Simulation summary

Q: What does r²SCANh give for ordered Cs0.5K0.5SbO2 [No. 5]?
A: The calculated band gap is 3.3 eV.

Q: What does DFT-PBEsol give for ordered Mg0.2Zn0.8S0.6Te0.4 [No. 119]?
A: The m_h* (harmonic average over directions) is 0.604 mₑ, the Voigt–Reuss–Hill shear modulus is 21.79 GPa, the Young's modulus (Voigt–Reuss–Hill average) is 58.38 GPa, the elastic constant C11 is 104.4 GPa and the elastic constant C12 is 28.49 GPa.

Task: estimate the DFT (r2SCAN) result for CdGaAsSe [R3m].
Answer: ΔH_f -0.6 eV per atom

Q: What does mTASK give for Gd2Si2O7 [C2/m] (+1.5% biaxial strain in the (100) plane, other dimensions held)?
A: The net spin moment is 1.3 μB/atom.

Task: estimate the SevenNet-l3i5 (machine-learned potential) result for ordered PtCo2Al0.5Ga2.5 [No. 139].
Answer: bulk modulus B_0 184 GPa

Q: What does HISS+SOC give for TiNiSb [P4/nmm]?
A: The frequency of the lowest Γ-point optical mode (negative values denote imaginary frequencies) is 64.69 1/cm.

Task: estimate the DFT (r2SCAN) result for CdKO2Rb [No. 107].
Answer: m_h* (harmonic average over directions) 2.129 mₑ

Task: estimate the hybrid DFT (HSE06) result for Mg2O8V3 [No. 186] (remark: doubtful: the cells may differ in a second way, such as a distortion that only some of them made, so their differences needn't come from the stated change).
Answer: calculated band gap 2.4 eV

Q: What does DFT (LDA) give for CV2 [P-3m1] (+2.4% uniaxial strain along [11-20]) (remark: doubtful: the cells may differ in a second way, such as a distortion that only some of them made, so their differences needn't come from the stated change)?
A: The near-Fermi-level density of states (DOS, window half-width ≈ 0.2 eV) is 0.490 states/eV per atom, the avg. Fermi velocity v_F is 3.675 10⁵ m/s, the energy difference ΔE with respect to the unstrained lattice is -6.457 meV per atom and the uniaxial tensile stress (negative in compression) is 2.978 GPa.

Q: What does SevenNet-0 (machine-learned potential) give for AuPdSn [No. 107]?
A: The ΔH_f is -0.3 eV per atom.

Q: What does PET-OMat-S (machine-learned potential) give for GaAs [I4mm] (remark: without LO-TO splitting)?
A: The highest-frequency Γ mode without LO–TO splitting is 225 1/cm.
Measurements on GaAs (F-43m) find a highest zone-centre phonon of 268.2 cm⁻¹ (far-infrared ellipsometry).

Q: What does MACE-MPA-0 (machine-learned potential) give for Mo2Ti3 [No. 166] (+2% biaxial strain in the (0001) plane)?
A: The frequency of the lowest Γ-point optical mode (negative values denote imaginary frequencies) is 163.7 1/cm.

Task: estimate the DFT-PBEsol result for SrS3 (strontium trisulfide) [No. 41].
Answer: average volume per atom 24 Å3/atom

Task: estimate the DFT (r2SCAN) result for ordered In0.75Ga0.25As0.5Sb0.5 [No. 25].
Answer: lattice constant a 4.388 angstrom, b-axis length 8.829 angstrom, unit cell dimension c 6.238 angstrom, mass per unit volume 5.549 g/cm³ and nearest-neighbor distance averaged over all atoms 2.632 angstrom

Q: What does HSE06+BSE give for ScAlO3 (scandium orthoaluminate) [No. 167]?
A: The refractive index at λ = 589 nm from the Bethe–Salpeter equation is 2.161.

Q: What does PET-OMAD-S+D3(BJ) (machine-learned potential) give for N (elemental nitrogen) [No. 15] (+1% uniaxial strain along [001]) (remark: doubtful: it relaxed to a cell whose proportions differ from the given one's by over 8%)?
A: The average volume per atom is 24 Å3/atom.

Q: What does MGGAC give for corundum divanadium trioxide (-3% biaxial strain in the (10-10) plane, other dimensions held)?
A: The near-Fermi-level density of states (DOS, window half-width ≈ 0.2 eV) is 0.467 states/eV per atom, the spin polarization P close to the Fermi level is 33.55 % and the maximum site-projected spin moment is 1.252 Bohr magnetons.
As measured, unstrained V2O3 (R-3c) has an ordered moment of 1.2 μB (for V).

Task: estimate the hybrid DFT (HSE06) result for VPd2Au [P4/mmm].
Answer: elastic Debye temperature θ_D 257.3 K

Q: What does PET-MAD-S 1.6 (machine-learned potential) give for STe2Zn3 [No. 44] (remark: without LO-TO splitting)?
A: The highest-frequency Γ mode without LO–TO splitting is 295 1/cm.

Task: estimate the DFT-PBEsol result for AsBeNa [No. 194].
Answer: frequency of the lowest Γ-point optical mode (negative values denote imaginary frequencies) 66.60 1/cm, mean phonon thermal conductivity κ_ph at a temperature of 300 K 10.40 W m⁻¹ K⁻¹, κ_L perpendicular to c at 300 K 14.35 W m⁻¹ K⁻¹, κ_L,c(300 K) 2.491 W m⁻¹ K⁻¹ and average lattice thermal conductivity of the isotopically pure crystal at 300 K 10.40 W m⁻¹ K⁻¹

Q: What does DD-RSH-CAM give for SrSiF6 [R-3]?
A: The calculated E_g (direct) is 15.13 eV.

Q: What does SOGGA give for Rb2CdCl2Br2 [I4/mmm]?
A: The ΔH_f is -1.6 eV per atom.

Task: estimate the DFT (LDA) result for I3Li7O2 [No. 139] (remark: doubtful).
Answer: birefringence Δn (n_e − n_o) -0.032

Task: estimate the PET-OMat-S (machine-learned potential) result for AuSiP2 [P-4m2].
Answer: average volume per atom 20 Å3/atom